Pb<sub>2</sub>MgSe<sub>3</sub> [Immm, #71] was studied in r²SCAN, where its mean atomic volume equals 26.6 Å3/atom.

RbZn2Br5 [C2] was studied in SOGGA, where its mean atomic volume equals 31.4 Å3/atom.

ordered Cs<sub>0.25</sub>K<sub>0.25</sub>Na<sub>0.5</sub>HgP [I4mm, #107] was studied in N12, where its mean atomic volume equals 26.3 Å3/atom.

Within PBEsol, tetragonal CaWO<sub>4</sub> (+1% biaxial strain in the (100) plane) is found to have a mean atomic volume of 13.0 Å3/atom. Experiment gives unstrained CaWO4 (I41/a) a volume of 13.02 Å³/atom (298 K, diffraction).

Within rev-vdW-DF2, orthorhombic SiP is found to have a mean atomic volume of 20.5 Å3/atom. In experiments on it, the volume is 20.64 Å³/atom (293 K, diffraction).

Within PBEsol, PbSi8C [R3m] is found to have a mean atomic volume of 19.5 Å3/atom.

Within r²SCAN, Zr<sub>3</sub>TaSb<sub>2</sub>As<sub>2</sub> [P-6m2, #187] is found to have a mean atomic volume of 21.7 Å3/atom.

Within r²SCAN+D4, C<sub>4</sub>H<sub>6</sub>N<sub>4</sub>O<sub>4</sub> [R-3, #148] (at 6 GPa) is found to have a mean atomic volume of 7.6 Å3/atom. When C4H6N4O4 (R-3) at ambient pressure is measured, the volume is 9.41 Å³/atom (293 K, diffraction).

Within r²SCAN, CaAu<sub>2</sub>Se<sub>4</sub> [I4<sub>1</sub>/a, #88] (at 1 GPa) is found to have a mean atomic volume of 23.8 Å3/atom.

C<sub>18</sub>H<sub>8</sub>N<sub>4</sub>S<sub>2</sub> [C2/m, #12] (at 1 GPa) was studied in rVV10, where its mean atomic volume equals 10.0 Å3/atom.

Within HSE06, ordered In<sub>0.25</sub>Ga<sub>0.5</sub>Al<sub>0.25</sub>As [P-42m, #111] is found to have a mean atomic volume of 24.1 Å3/atom.

MgSc<sub>4</sub>Al<sub>5</sub> [P4/mmm, #123] (+1.5% biaxial strain in the (001) plane) was studied in r²SCAN, where its mean atomic volume equals 19.3 Å3/atom.

Within r²SCAN, Mg<sub>4</sub>Pt<sub>3</sub>Cd [P4/mmm, #123] is found to have a mean atomic volume of 16.5 Å3/atom.

Within PBEsol, rock-salt NbC [Fm-3m, #225] is found to have a mean atomic volume of 11.0 Å3/atom. Measurements on it find a volume of 11.16 Å³/atom (diffraction).

NbPSe [P4/nmm] was studied in LDA, where its mean atomic volume equals 17.1 Å3/atom. As measured, NbPSe (Immm) has a volume of 17.15 Å³/atom (diffraction).

Within PBEsol, Ru<sub>2</sub>Co<sub>3</sub>Rh [Pmm2, #25] is found to have a mean atomic volume of 11.9 Å3/atom.

ZrTi<sub>2</sub>MoZn<sub>2</sub> [Cmmm, #65] (+1.5% uniaxial strain along [001]) was studied in MACE-MPA-0 (machine-learned potential), where its mean atomic volume equals 16.8 Å3/atom.

Within r²SCAN+D3(BJ), Li [Fm-3m] is found to have a mean atomic volume of 20.1 Å3/atom. In the lab, Li (Fm-3m) shows a volume of 21.35 Å³/atom (diffraction).

ScAg<sub>4</sub>Sn [F-43m, #216] was studied in r²SCAN, where its mean atomic volume equals 19.6 Å3/atom.

Within PET-OMat-S (machine-learned potential), IrRhNiAg [Cmm2] is found to have a mean atomic volume of 14.6 Å3/atom.

Within MEAM (force field), TiCo<sub>8</sub> [I4/mmm, #139] (-2.4% uniaxial strain along [001]) is found to have a mean atomic volume of 11.3 Å3/atom.

ordered TaPdGe<sub>0.5</sub>Si<sub>0.5</sub> [Pmc2<sub>1</sub>, #26] was studied in HSE06, where its mean atomic volume equals 15.3 Å3/atom.

IrNiSi [P4/nmm, #129] (at 1.5 GPa) was studied in BEEF-vdW, where its mean atomic volume equals 12.6 Å3/atom.

Cr<sub>4</sub>MoN<sub>3</sub> [P6<sub>3</sub>/mmc, #194] was studied in MACE-MPA-0 (machine-learned potential), where its mean atomic volume equals 9.8 Å3/atom.